Computed values

Pb2HfO4 (I4/mmm), at 12 GPa; LDA; mean atomic volume: 14.0 Å³/atom
V5Ge3 (P6_3/mcm); GGA-PBEsol; mean atomic volume: 13.6 Å³/atom; vs experimental value: volume = 14.23 Å³/atom (diffraction)
Zn4AuLi3Pd4Ba4 (R3m); r²SCAN; mean atomic volume: 24.5 Å³/atom
Ba2In (P-62m); PET-OMAD-S (machine-learned potential); mean atomic volume: 43.5 Å³/atom
ordered Cd0.25Zn0.75Te (P-4m2); GGA-PBEsol; mean atomic volume: 29.3 Å³/atom
Pd5Mn (Amm2); GGA-PBEsol; mean atomic volume: 14.5 Å³/atom
Cu7Ru (Fm-3m); r²SCAN; mean atomic volume: 11.9 Å³/atom
CuCoNb2 (I4/mmm); r2SCAN+rVV10; mean atomic volume: 14.3 Å³/atom
C2Cl4N3P (Cmcm), ε_biax = -1.5% in the (010) plane; HSE06+D3; mean atomic volume: 20.1 Å³/atom
Ir7Hg (Fm-3m); vdW-DF-cx; mean atomic volume: 14.7 Å³/atom
AlTeS (P2_1/c); r²SCAN; mean atomic volume: 23.4 Å³/atom
CuYO3 (Pbcm); MACE-MPA-0 (machine-learned potential); mean atomic volume: 12.7 Å³/atom
ordered ZrMo1.5W0.5O8 (P1), ε_biax = +1% in the (001) plane; PET-OMAD-S (machine-learned potential); mean atomic volume: 13.1 Å³/atom
Ru2CrY2 (Immm); r2SCAN+rVV10; mean atomic volume: 19.1 Å³/atom
Zn2CuAu (Pmmn), ε_biax = -1.6% in the (001) plane; HSEsol; mean atomic volume: 13.8 Å³/atom; vs experimental value: unstrained Zn2CuAu (Fm-3m): volume = 14.38 Å³/atom (diffraction)
Fe3WSi2 (P4/mmm), pressure: 6 GPa; PET-OMAD-S (machine-learned potential); mean atomic volume: 10.8 Å³/atom
Bi2Pb2S7 (Imma); GGA-PBEsol; mean atomic volume: 25.8 Å³/atom
Al3CuNiPdZr3 (P-6), ε_biax = +0.75% in the (11-20) plane; r2SCAN+rVV10; mean atomic volume: 16.7 Å³/atom
In2AsPS6 (Pmmm); optPBE-vdW; mean atomic volume: 26.2 Å³/atom
gray As (R-3m), -2% uniaxial strain along [1-100]; PET-OMAD-S+D3(BJ) (machine-learned potential) (remark: doubtful: it relaxed to a cell whose proportions differ from the given one's by over 8%); mean atomic volume: 19.5 Å³/atom; vs experimental value: unstrained As (R-3m): volume = 21.30 Å³/atom (4 K, diffraction)
Ta2VN3 (P-6); GGA-PBEsol; mean atomic volume: 10.5 Å³/atom
Zn6TeS5 (P31m); LDA; mean atomic volume: 20.3 Å³/atom
GaSe2 (P1), uniaxial strain ε = +0.8% along [100]; r²SCAN; mean atomic volume: 26.1 Å³/atom
Al2SrP2 (P6_3/mmc); LDA; mean atomic volume: 21.9 Å³/atom
FeK2FCl4 (P4/mmm); rSCAN (remark: not the ground state); mean atomic volume: 25.4 Å³/atom
Bi2Si3O9 (P63/m), +1.5% biaxial strain in the (10-10) plane; SevenNet-l3i5 (machine-learned potential); mean atomic volume: 14.8 Å³/atom
Ba2Pd4AuSb3 (P-4m2); GGA-PBEsol; mean atomic volume: 23.1 Å³/atom
AlW3Nb3Ti (R3), uniaxial strain ε = -0.75% along [11-20]; r²SCAN; mean atomic volume: 16.6 Å³/atom
Ag3Ge (Pm-3m); r²SCAN; mean atomic volume: 17.4 Å³/atom
WV8 (I4/mmm); vdW-DF3-opt1; mean atomic volume: 13.3 Å³/atom
CrMo2O8 (P-3m1); rev-vdW-DF2; mean atomic volume: 14.6 Å³/atom
Mn2Pt2Ni7 (C2/m); PET-OMat-S (machine-learned potential); mean atomic volume: 12.2 Å³/atom